{"compound": "alpha-carbon monoxide", "system": "1 GPa", "method": "rVV10", "remark": "without LO-TO splitting", "highest zone-center phonon frequency [cm-1]": 2108, "observed": "CO (P213) at ambient pressure: highest zone-centre phonon = 2139 cm⁻¹ (Raman scattering)"}
{"compound": "GaLi2Te4Tl", "space_group": "#82", "method": "r2SCAN+D4", "calculated smallest direct gap [eV]": 1.369}
{"compound": "FeNiSi2Zr", "space_group": "#119", "method": "HSE06", "density of states within about 0.2 eV of the Fermi level [states/eV per atom]": 0.313, "shear modulus (Hill average) [GPa]": 125.6, "Young's modulus (Hill average) [GPa]": 310.7, "elastic constant C11 [GPa]": 342.6, "elastic constant C12 [GPa]": 129.2, "elastic constant C13 [GPa]": 118.0}
{"compound": "GeO6Se2", "space_group": "#14", "system": "(100)-plane biaxial strain: +1%", "method": "PBEsol", "remark": "without LO-TO splitting", "highest zone-center phonon frequency [cm-1]": 815}